DFT results

Calculations on In$_3$N$_4$Y (space group C2/m) with DFT (PBE) yield a cell volume per atom of 13 Å^3/atom.

With DFT-LDA, we obtain for CGe$_2$ (space group P3m1) an electronic density of states near the Fermi level (within about 0.4 eV) of 0.155 states/eV per atom.

Calculations on cesium dihydrogen phosphate (CsH$_2$PO$_4$) (space group P2$_1$) (-2.4% biaxial strain in the (001) plane, other dimensions held) with r2SCAN meta-GGA (remark: without LO-TO splitting) yield a highest optical phonon frequency at Γ of 2784 cm-1. When unstrained CsH2PO4 (P21) is measured, the highest zone-centre phonon is 2680 cm⁻¹ (80 K, Raman).

Calculations on zinc telluride (ZnTe) (space group F-43m) (-1% biaxial strain in the (110) plane) with PBE0@PBE yield a calculated band-gap energy of 2.6 eV. Measurements on unstrained ZnTe (F-43m) find a band gap of 2.2 eV (approximate).

With DFT (PBEsol), we obtain for HfO$_8$Zr$_3$ (space group P-42m) (+2% biaxial strain in the (001) plane, other dimensions held) an energy relative to the unstrained structure of 15.31 meV atom⁻¹ and a mean in-plane normal stress in the tension-positive convention of 11.16 GPa.

Calculations on phenacite-type germanium nitride (-3.6% biaxial strain in the (0001) plane) with WC yield a calculated band-gap energy of 2.3 eV.

With PET-OMat-S (machine-learned potential), we obtain for S$_2$SeTeZn$_4$ (space group P-4m2) a ΔE$_f$ of -0.7 eV per atom.

With DFT (PBEsol), we obtain for Au$_3$CdSn (space group P3m1) (+1.2% shear strain between [11-20] and [0001]) (remark: doubtful) a distance from tin to the closest atom in its first coordination shell of 2.761 Å.

With revPBE+D3(BJ), we obtain for alpha-Cs3Sb2Cl9 (space group P321) (at 6 GPa) an effective mass of electrons of 0.38 m_e.

Calculations on SiGe (space group Imm2) with HSE06@PBE yield a calculated E$_g$^dir of 1.723 eV.

Calculations on 8H-zinc sulfide (space group P6$_3$mc) with Stillinger-Weber (force field) yield a cell volume per atom of 20 Å^3/atom. In experiments on it, the volume is 19.71 Å³/atom (8-layer polytype, diffraction).

With r2SCAN+D3(BJ), we obtain for CHfNNb (space group R3m) an electronic density of states near the Fermi level (within about 0.4 eV) of 0.315 states/eV per atom.

Calculations on Ge$_2$Sc$_2$Te$_5$ (space group P-3m1) (-0.5% uniaxial strain along [11-20]) with rev-vdW-DF2 yield a cell volume per atom of 28 Å^3/atom.

Calculations on Ge$_3$Hf$_3$N$_8$ (space group Pm) with MACE-MPA-0 (machine-learned potential) yield a wavenumber of the lowest-lying optical phonon at the Brillouin zone centre (negative if imaginary) of 59.21 cm-1.

Calculations on Na4AgAlSn2 (space group C2/m) (+2% uniaxial strain along [001], other dimensions held) with DFT (PBEsol) yield an energy relative to the unstrained structure of 1.209 meV atom⁻¹ and a uniaxial stress σ (positive in tension) of 0.925 GPa.

With DFT (PBEsol), we obtain for Al$_3$S$_4$ (space group Fd-3m) a wavenumber of the lowest-lying optical phonon at the Brillouin zone centre (negative if imaginary) of 124.9 cm-1.

Calculations on LiS$_4$Zr$_2$ (space group C2/m) (-1.2% biaxial strain in the (100) plane) with r2SCAN meta-GGA yield a longest center-to-vertex distance in the S coordination polyhedron of 2.626 Å and a (100) out-of-plane strain of 0.571 %.

Calculations on EuCd2Sb2 (space group P-3m1, #164) (at p = 6 GPa) with r2SCAN meta-GGA yield a calculated band-gap energy of 0.0 eV. When EuCd2Sb2 (P-3m1) at ambient pressure is measured, the band gap is 0.52 eV (4 K, infrared transmission edge).

With DFT (PBE), we obtain for BaHf$_2$O$_6$Sr (space group Fm-3m) (remark: doubtful: it includes the strain energy of another functional's geometry) a ΔE$_f$ of -3.4 eV per atom.

Calculations on CuGaMg$_4$O$_6$ (space group P2/m) with HSE06 hybrid DFT yield a calculated band-gap energy of 2.1 eV.

Calculations on BaGa$_{10}$Sr (space group P6/mmm) with DFT (PBEsol) yield a calculated band-gap energy of 0.0 eV.

Calculations on silver fluoride (AgF) (space group Pm-3m) with vdW-DF-cx (remark: doubtful) yield an electronic density of states near the Fermi level (within about 0.2 eV) of 0.126 states/eV per atom.

Calculations on Cl$_8$SbTa (space group Cmmm) (at 1.5 GPa) with optB88-vdW yield a harmonic mean of the directional hole effective masses of 1.142 m_e.

Calculations on AlN$_2$Sc (space group R-3m) with PET-OMat-S (machine-learned potential) yield a ΔE$_f$ of -1.5 eV per atom.